Calculated properties

compound & symmetry & system & theory & remark & me* [mₑ] & measured \\
\hline
Ge5STe4 & Cm & - & r2SCAN meta-GGA & - & 0.24 & - \\
In2O5Sn & Pnma & - & DFT (PBEsol) & - & 0.19 & - \\
zinc-blende ZnS & F-43m & -1.6% uniaxial strain along [001] & SCAN & - & 0.19 & unstrained ZnS (F-43m): electron mass = 0.2 m_e (infrared cyclotron resonance in pulsed fields) \\
cubic KO3Ta & - & -1.2% isotropic strain within the (001) plane & SCAN & - & 0.41 & KO3Ta (Pm-3m): electron mass = 0.5 m_e (density-of-states, degenerate n-type, Schottky barrier tunnelling) \\
GeIn2O7Si & Cm & - & revPBE & - & 0.30 & - \\
InN4Sc3 & C2/m & +1.5% isotropic strain within the (001) plane & r2SCAN meta-GGA & - & 0.51 & - \\
MoSe4W & - & 2D form & PW91 & - & 0.46 & - \\
AlB5P6 & Cm & - & r2SCAN meta-GGA & - & 0.34 & - \\
K2NbO6Ta & R3m & -0.75% isotropic strain within the (0001) plane & r2SCAN meta-GGA & - & 0.49 & - \\
CdGeO4Zn & Imma & same cell size and shape as CdZnSiO4 & DFT-LDA & - & 0.23 & - \\
Al4As3Sb & Amm2 & - & DFT (PBE) & - & 0.11 & - \\
NbO6Rb2Ta & Pmm2 & - & DFT (PBE) & - & 0.55 & - \\
InAl3P2Sb2 & R3m & - & LAK & - & 0.20 & - \\
InO6ScY2 & R3 & - & DFT (PBEsol) & - & 0.47 & - \\
La2O7Si2 & Fd-3m & - & DFT (PBE) & - & 0.34 & - \\
GaInO6Sc2 & Cm & - & mBJ & doubtful & 1.80 & - \\